Within DFT (r2SCAN), a neutral vacant P site (8-fold site) in tetragonal protactinium diphosphide (space group P4/nmm) (24-site supercell) is found to have a N(E) within ~0.4 eV of EF of 0.776 states/eV per atom. Within hybrid DFT (HSE06), monoclinic ordered In0.875Ga0.125As (space group P2) is found to have a calculated widest band gap in the vicinity of the Fermi level of 0.449 eV and a calculated electronic gap between occupied and empty levels of 0.449 eV. Within DFT (r2SCAN), hexagonal CaLaRh4In2 (space group P-6m2) is found to have a lattice constant a of 4.550 Å and a lattice parameter c of 9.108 Å. Within hybrid DFT (HSE06), a Se atom occupying a P lattice site (site 1 of 4) in monoclinic ordered GaP0.5As0.5 (space group Pm) (1/8 substitution) is found to have a calculated widest band gap in the vicinity of the Fermi level of 1.408 eV and a calculated electronic gap between occupied and empty levels of 0.000 eV. Measurements on undoped GaP0.5As0.5 (alloy, F-43m) find a band gap of 2.0 eV (300 K). Within HISS, Sn5GeSe6 (space group C2/m) is found to have a calculated electronic gap between occupied and empty levels of 0.093 eV. A Nb atom occupying a U lattice site in cubic U3As4 (space group I-43d) (1/12 substitution) was studied in PBEsol+D3(BJ) (remark: doubtful: it includes the strain energy of another functional's geometry), where its energy of substitution equals 0.6 eV. Within DFT (r2SCAN), monoclinic Ag3In2GaSe6 (space group C2) is found to have a lattice constant a of 8.626 Å, a cell parameter along the b axis of 11.58 Å, a lattice parameter c of 13.65 Å and an interaxial angle β in the conventional cell of 108.4 deg. Within SCAN+rVV10, the (100) surface of SrSnS2F (space group P4/nmm) (7.8 Å film) (remark: doubtful: it includes the strain energy of another functional's geometry) is found to have a surface energy γ of 0.6 J/m2. Within DFT (r2SCAN), trigonal CoPt2Ni3 (11-20) (space group P3m1) (thickness t = 6.6 Å) is found to have a work function φ of 4.7 eV. A neutral vacant Hf site (14-fold site) in hexagonal Hf6PtIn2 (space group P-62m) (relative to the pure elements, supercell of 27 atoms) was studied in DFT (r2SCAN), where its defect formation energy equals 2.9 eV. Within DFT (r2SCAN), hexagonal BaMn2Al9 (space group P6/mmm) (remark: doubtful) is found to have a stiffness matrix element C44 of 64.23 GPa and an isotropic Poisson ratio (VRH) of 0.198. Within GW (G0W0 from r2SCAN), a neutral vacant Bi site in rhombohedral LaBiO3 (space group R-3) (30-site supercell) (remark: doubtful) is found to have a calculated widest band gap in the vicinity of the Fermi level of 1.856 eV. Hf5Ga (space group Cmmm) was studied in hybrid DFT (HSE06), where its calculated energy band gap equals 0.0 eV. monoclinic Nb3Te5Se (space group Cm) was studied in r2SCAN+D3(BJ)-ATM, where its ΔHf equals -0.6 eV per atom. Sb substituting for Se in a sheet of Nb2WS4Se2 (1 in 8) was studied in HSEsol (remark: doubtful), where its work function φ equals 6.1 eV. Within vdW-DF2, a (11-20)-oriented film of iridium monoboride (thickness of about 14 Å, with substitution of the outermost Ir by Ni) is found to have a work function φ of 5.5 eV. Within GAM, tetragonal AuAg8 (1 0 0) (space group I4/mmm) (thickness t = 12.9 Å) is found to have a calculated energy band gap of 0.0 eV. Within TM, a neutral H interstitial in BaNi4Ga6 (space group P-6m2) (33-atom cell, from the pure elements) (remark: doubtful: it includes the strain energy of another functional's geometry) is found to have a defect formation energy of 0.0 eV. A Mn atom occupying a Si lattice site in wurtzite-derived beryllium silicon nitride (1/8 substitution) was studied in hybrid DFT (HSE06), where its calculated widest band gap in the vicinity of the Fermi level equals 1.994 eV, its calculated electronic gap between occupied and empty levels equals 1.994 eV, its total spin moment per cell equals 3 Bohr magnetons and its max. atomic spin moment ms equals 2.673 Bohr magnetons. TiNbMo2 (space group F-43m) was studied in r2SCAN+SOC, where its N(E) within ~0.4 eV of EF equals 1.098 states/eV per atom. Within DFT (r2SCAN), Pd substituting for Ni in BaNi2Cu3 (space group Cmcm) (1 in 8) is found to have a lattice constant a of 10.15 Å, a cell parameter along the b axis of 7.984 Å, a lattice parameter c of 4.965 Å, an average distance from the impurity site to the 8 nearest atoms of 2.537 Å and a change in cell volume per atom of 1.828 %. Within DFT (r2SCAN), InGa3P3As (space group R3m) is found to have a mean atomic volume of 22 Å3/atom. Within hybrid DFT (HSE06), monoclinic AgZnGaS3 (0 1 0) (space group Cm) (thickness t = 7.6 Å) is found to have an E_vac − E_CBM of 3.6 eV. Within hybrid DFT (HSE06), a Bi atom occupying an In lattice site in cubic In3Te4 (space group P-43m) (1/12 substitution) is found to have a N(E) within ~0.4 eV of EF of 0.272 states/eV per atom.